Calculated properties

DFT (LDA) run on monoclinic barium molybdate (BaMoO4) in P2_1/m finished: volume = 15.8 Å^3/atom; vs measured: BaMoO4 (I41/a): volume 16.67 Å³/atom (298 K, diffraction)
DFT-PBEsol run on orthorhombic Gd2MnFe2 in Immm, at a pressure of 2.5 GPa finished: volume = 16.6 Å^3/atom